Calculated properties

Formula, Symmetry, System, Method, Remark, Result, observed
InAl3NAs3, "Cm, no. 8", "neutral In_As (site 1 of 2), calculated in a cell of 32 atoms", PBE+D3(BJ), doubtful, total spin magnetic moment of the cell 0.165 Bohr magnetons; largest local magnetic moment (spin contribution) 0.049 Bohr magnetons, -
nisbite (NiSb2), -, "(100) surface, film 7.8 angstroms in thickness", PBE, -, DOS near EF (about ±0.2 eV) 0.598 states/eV per atom, -
AgAl3, C2/m, -, PBE, -, DOS near EF (about ±0.4 eV) 0.376 states/eV per atom, -
In2Al2BAs5, "Cm, no. 8", -, PBEsol+D3(BJ), -, hole conductivity effective mass (directional harmonic mean) 0.103 m₀, -
Bi2SbAsSeTe5, "Pm, no. 6", "two-dimensional crystal, 1-layer", r2SCAN+rVV10, -, EA 4.5 eV, -
cubic Mg2Sn, -, -, PET-OMat-S (machine-learned potential), -, volume 26 A^3/atom, volume = 25.80 Å³/atom (diffraction)
SiGe7, "P-43m, no. 215", -, r²SCAN, doubtful: it includes the strain energy of another functional's geometry, alloy formation energy referenced to the Fd-3m phases of silicon and germanium 7.481 meV/atom, -
TiGeSi, "Fdd2, no. 43", -, PBEsol, -, DOS near EF (about ±0.2 eV) 0.362 states/eV per atom, -
Ni2GaAs, "Pmn21, no. 31", -, LDA, -, volume 13 A^3/atom, -
rhombohedral Bi(0001), -, film 3.9 angstroms in thickness, r²SCAN, -, ionization energy 4.8 eV, -
Fe2Ni, Immm, "neutral Fe vacancy, 27-atom cell, Fe-rich", PET-OMat-S (machine-learned potential), -, formation energy 1.6 eV, -
Cd2In2AlGaO8, "R3m, no. 160", -, HSE06, -, computed VBM–CBM gap 2.4 eV, -
Ge5SiN8, "F-43m, no. 216", -, PBE, -, unit-cell parameter a 8.226 Å, -
SnGe2STe2, "Cm, no. 8", -, PBE, -, volume 28 A^3/atom, -
WRu, R-3m, "(11-20) surface, 8.3 Å film", PET-OMat-S (machine-learned potential), -, surface energy per unit area 2.7 J/m², -
orthorhombic PtGe(010), -, film 7.4 angstroms in thickness, PBEsol, -, mean NN distance 2.460 Å; extent of the slab's atomic coordinates along the surface normal 5.728 Å; closest atom–atom distance 2.431 Å, -